Calculated properties

| formula | space group | case | functional | remark | result | observed |
|---|---|---|---|---|---|---|
| Nb | Im-3m | - | DFT (PBEsol) | - | volume 17.4 Å³/atom | volume 18.56 Å³/atom (diffraction) |
| ordered AgGa0.5Al0.5S2 | I-4 | ε_biax = +2.4% in the (001) plane, all other strains zero | WC | - | energy relative to the unstrained cell 11.74 meV/atom; mean in-plane stress, positive in tension 3.508 GPa | - |
| TiTa | P3m1 | at 6 GPa | DFT (PBEsol) | - | volume 16.8 Å³/atom | - |
| ordered Ba0.5Sr0.5RuO3 | P4/mmm | (100) in-plane biaxial strain of -1% | MACE-MPA-0 (machine-learned potential) | - | volume 12.9 Å³/atom | - |
| SnSe2 | - | sheet, +1.2% biaxial strain in its plane | DFT (LDA) | - | lowest optical phonon at the zone centre (negative if imaginary) 110.6 cm⁻¹ | - |
| GeScSbSe4 | I-4m2 | -1.2% uniaxial strain along [001] | DFT (r2SCAN) | - | energy relative to the unstrained cell 1.419 meV/atom; uniaxial stress, positive in tension -1.559 GPa | - |
| CsCl-type AlNi | - | +2% [111] uniaxial strain | DFT (LDA) | without LO-TO splitting | highest zone-center phonon frequency 319 cm-1 | - |
| baddeleyite-type TiO2 | P21/c | +2% biaxial strain in the (100) plane | rSCAN | - | theoretical smallest direct gap 2.671 eV | unstrained TiO2 (anatase, I41/amd): smallest direct gap 3.98 eV (experiment quoted from earlier work) |
| PbSi4C5 | R3m | - | SevenNet-l3i5 (machine-learned potential) | without LO-TO splitting | highest zone-center phonon frequency 871 cm-1 | - |
| AlIn2AsSb2 | P3m1 | 2 GPa | DFT (PBEsol) | - | change in volume -3.616 % | - |
| CuCsS2 | Cmcm | - | DFT (PBEsol) | - | mean electron effective mass 0.95 m_e | - |
| ordered BiSc2In0.5Ga0.5N4 | Cmmm | - | SevenNet-0 (machine-learned potential) | - | lowest optical phonon at the zone centre (negative if imaginary) -77.48 cm⁻¹ | - |
| SnZr4Hf3 | Pmm2 | - | RPBE | doubtful: it includes the strain energy of another functional's geometry | formation energy -0.08 eV/atom | - |
| ScYN2 | P4/mmm | - | DFT (PBEsol) | - | elastic constant C44 141.2 GPa; Poisson's ratio (Hill average) 0.198; longitudinal speed of sound in a polycrystal 8.460 km/s; transverse speed of sound in a polycrystal 5.193 km/s; elastic Debye temperature 728.6 K | - |
| BCT-ZnO | - | (001) in-plane biaxial strain of +1% | HSE06@PBE | - | theoretical smallest direct gap 2.422 eV | unstrained ZnO (P63mc): band gap 3.37 eV (powder, 10 K, photoluminescence) |
| α-NiS | P6_3/mmc | uniaxially strained by +1.5% along [1-100], zero transverse strain | DFT (PBE) | - | density of states within about 0.2 eV of the Fermi level 0.677 states/eV per atom; mean Fermi velocity 3.275 10⁵ m/s; energy relative to the unstrained cell 1.400 meV/atom; uniaxial stress, positive in tension 2.475 GPa | - |
| CuAg3I4 | P-43m | (110) in-plane biaxial strain of +2.4% | GFN1-xTB (tight binding) | - | mean electron effective mass 0.32 m_e | - |
| L11 CuNi | R-3m | - | revTPSS | doubtful | density of states within about 0.2 eV of the Fermi level 0.905 states/eV per atom | - |
| Ir3TiO8 | C2/m | 2.5 GPa | DFT (PBE) | - | density of states within about 0.4 eV of the Fermi level 0.406 states/eV per atom | - |
| ordered Mg0.5Cd0.5S0.5Te0.5 | P3m1 | (0001) in-plane biaxial strain of +2% | DFT (PBE) | - | strain normal to the (0001) plane -1.611 % | - |
| NbAl2NaO6 | P4mm | - | DFT (PBE) | - | formation energy -2.31 eV/atom | - |
| SiSe2 | C2 | -2% biaxial strain in the (001) plane | DFT (PBEsol) | - | volume 29.7 Å³/atom | unstrained SiSe2 (Ibam): volume 28.28 Å³/atom (diffraction) |
| Co | Fm-3m | spins alternating (111) planes | DFT (LDA) | - | net magnetic moment 0.00 μB/atom | Co (fcc, Fm-3m): saturation moment per atom 1.7 μB (approximate value) |
| TiPdZn2 | P4/mmm | - | DFT (PBE) | - | density of states within about 0.2 eV of the Fermi level 0.805 states/eV per atom; mean Fermi velocity 3.465 10⁵ m/s | - |